wurtzite beryllium telluride, -2.4% isotropic strain within the (0001) plane
functional: PBE
lowest optical phonon frequency at Γ (imaginary shown as negative): 67.79 cm-1
average electronic part of the relative permittivity: 7.472
observed: unstrained BeTe (zinc blende, F-43m): electronic permittivity 7 (298 K, infrared reflection)

GeSiO4 [P2], on the lattice of SnSiO4
functional: r2SCAN
average nearest-neighbor distance: 1.657 Å
average nearest-neighbor distance at the 4-coordinate Ge site: 1.747 Å

ordered Ga0.5Al0.5Bi [Cm, No. 8]
functional: MACE-MPA-0 (machine-learned potential)
cell volume per atom: 33 Å^3/atom

Pb1 Si1 Sn2 [Pmm2, No. 25], ε_biax = +1.5% in the (001) plane, all other strains zero
functional: MACE-MPA-0 (machine-learned potential)
E_strain: 3.545 meV per atom
mean biaxial stress (tension positive): 1.114 GPa

lanthanum oxide iodide (LaOI) [P4/nmm, No. 129]
functional: PBE
calculated E_gap: 3.4 eV
observed: optical gap 4.82 eV (powder, diffuse reflectance edge)

Ag2 Cu7 Ni1 Pt2 [Pmmm, No. 47], -3.6% isotropic strain within the (001) plane
functional: PBEsol
density of states N(E) averaged over approximately E_F ± 0.4 eV: 0.447 states/eV per atom
E_strain: 20.88 meV per atom
mean biaxial stress (tension positive): -7.799 GPa

W2MoSi6 [C222], +2% biaxial strain in the (001) plane
functional: PBE
E_strain: 12.58 meV per atom
mean biaxial stress (tension positive): 7.215 GPa

wurtzite InAs [P63mc]
functional: WC
cell volume per atom: 28 Å^3/atom
observed: InAs (F-43m): volume 27.79 Å³/atom (diffraction)

Fe1 Mn1 Ni1 Pt1 [P3m1, No. 156]
functional: r2SCAN
remark: doubtful: it includes the strain energy of another functional's geometry
E_f: 0.1 eV/atom

Co2 Cu2 Ni1 [Imm2, No. 44]
functional: PBEsol
E_f: 0.1 eV/atom

Cd1 Mg2 O5 Zn2 [R3m, No. 160], uniaxial ε_[11-20] = +2%, ε_⊥ = 0
functional: PBE
average nearest-neighbor distance: 2.017 Å
shortest Cd–X distance (X in the first shell): 2.184 Å
distance from Cd to its farthest first-shell neighbor: 2.248 Å

pyrochlore ytterbium dititanate
functional: PBEsol
remark: doubtful
a-axis length: 9.944 Å
observed: a = 10.02 Å (cubic pyrochlore, 250 K, neutron powder diffraction)